Computed values

DFT-PBE predicts that NiPtSi2 (Pmc21) has a lattice constant a of 3.472 Å, a lattice constant b of 5.862 Å, a lattice constant c of 5.410 Å, a density of 9.349 g/cm³, a mean distance to the nearest neighbour of 2.339 Å and a shortest distance from Si to its first shell of neighbours of 2.318 Å.

DFT-PBEsol predicts that TaGaCGe (P3m1) (at 1.5 GPa) has a lattice constant a of 3.146 Å, a density of 8.764 g/cm³ and a mean distance to the nearest neighbour of 2.171 Å.

DFT-PBEsol gives SnSi4C5 (R3m) (-1.5% biaxial strain in the (0001) plane) a lattice constant a of 3.126 Å, a lattice constant c of 39.36 Å, a density of 4.355 g/cm³, a mean distance to the nearest neighbour of 1.895 Å, a shortest distance from Si to its first shell of neighbours of 1.844 Å and a longest distance from Si to its first shell of neighbours of 1.911 Å.

PBE+D3(BJ) gives WMo3Se8 (Pmm2) (-1.5% biaxial strain in the (010) plane) a lattice constant a of 3.227 Å, a lattice constant b of 12.80 Å, a lattice constant c of 5.590 Å, a density of 7.934 g/cm³, a mean distance to the nearest neighbour of 2.518 Å and a shortest distance from Se to its first shell of neighbours of 2.516 Å.

PBE+U predicts that CoGd2Si2 (C2/m) has a lattice constant a of 10.70 Å, a lattice constant b of 4.148 Å, a lattice constant c of 10.09 Å and a β of the conventional cell of 119.5 °. In the lab, it shows a = 10.561, b = 4.162, c = 10.077 Å (on the paper's own axes).

DFT-PBE gives Mo3VZr2 (P63/mmc) a lattice constant a of 5.355 Å and a lattice constant c of 8.642 Å.

DFT (r2SCAN) predicts that Mg3HgS2Se2 (P3m1) (-2% biaxial strain in the (11-20) plane) has a lattice constant a of 4.117 Å, a lattice constant c of 13.23 Å, a density of 4.152 g/cm³, a mean distance to the nearest neighbour of 2.483 Å, a shortest distance from Hg to its first shell of neighbours of 2.550 Å and a longest distance from Hg to its first shell of neighbours of 2.653 Å.

rev-vdW-DF2 gives MoHfAg2F12 (Cmmm) a lattice constant a of 7.249 Å, a lattice constant b of 7.268 Å, a lattice constant c of 9.507 Å, a density of 4.762 g/cm³, a mean distance to the nearest neighbour of 1.972 Å and a shortest distance from Ag to its first shell of neighbours of 2.264 Å.